| Formula | Space group | System | Theory | Remark | Result | expt. |
|---|---|---|---|---|---|---|
| SrTiO3 | P21/m | (010) surface, 5.8 Å film | DFT (r2SCAN) | - | calculated smallest direct gap 4.080 eV | bulk SrTiO3 (cubic perovskite, Pm-3m): smallest direct gap 3.75 eV |
| NiIrY<sub>2</sub>(010) slab | Amm2 | 7.7 Å thick film | DFT (r2SCAN) | - | surface energy 1.42 J/m² | - |
| HfN | P6<sub>3</sub>/mmc | - | DFT (r2SCAN) | - | density of states within about 0.2 eV of the Fermi level 0.119 states/eV per atom | - |
| Hf4BiAsP2 | P-6m2 | (11-20) surface, 7.5 Å film | DFT (PBEsol) | - | density of states within about 0.2 eV of the Fermi level 0.565 states/eV per atom | - |
| Sr7CaRu4Ga4 | R3m | - | HSE03 | - | calculated band gap 0.00 eV | - |
| MoHf<sub>5</sub>Si<sub>4</sub> | P4/m | - | DFT (PBEsol) | - | formation energy -0.84 eV per atom | - |
| GaZn<sub>3</sub>Ca<sub>2</sub>Ge<sub>4</sub> | C222 | - | r2SCAN-L | - | density of states within about 0.4 eV of the Fermi level 0.214 states/eV per atom | - |
| Co2Ni7 | - | (11-20) film, about 8 Å thick ({211} on the underlying cubic axes) | DFT (r2SCAN) | - | work function 4.61 eV | - |
| NaH | Fm-3m | - | CHGNet 0.3.0 (machine-learned potential) | - | volume 14.0 Å³ per atom | volume 14.53 Å³/atom (diffraction) |
| FeB-type TiSi | Pnma | Ag substituting for Ti, 1 in 16 | r2SCAN+SOC | doubtful: it includes the strain energy of another functional's geometry | substitution energy 3.53 eV | - |
| Zn<sub>3</sub>S<sub>2</sub>Se | P6<sub>3</sub>mc | neutral Zn self-interstitial (Zn<sub>i</sub>), 48 atoms per supercell | DFT-LDA | - | calculated widest gap near the Fermi level 0.325 eV; calculated gap between filled and empty levels 0.000 eV | - |
| NiCoAs | Pnma | - | hybrid DFT (HSE06) | doubtful: it includes the strain energy of another functional's geometry | formation energy -0.10 eV per atom | - |
| AlZr<sub>5</sub>Sb<sub>3</sub> | P6<sub>3</sub>/mcm | Sn substitutional on Al (SnAl), substituted fraction x = 1/4 | vdW-DF2 | - | density of states within about 0.4 eV of the Fermi level 0.493 states/eV per atom | - |
| Ga<sub>3</sub>RhSc<sub>3</sub>Si<sub>2</sub>(10-10) slab | P-62m | 11.3 Å thick film | DFT (PBEsol) | - | density of states within about 0.2 eV of the Fermi level 0.422 states/eV per atom | - |
| MgCd2Te3 | Cc | - | TASK | - | calculated band gap 2.70 eV | - |
| CoV<sub>8</sub>(110) slab | I4/mmm | 6.2 Å thick film | DFT-LDA | - | calculated band gap 0.00 eV | - |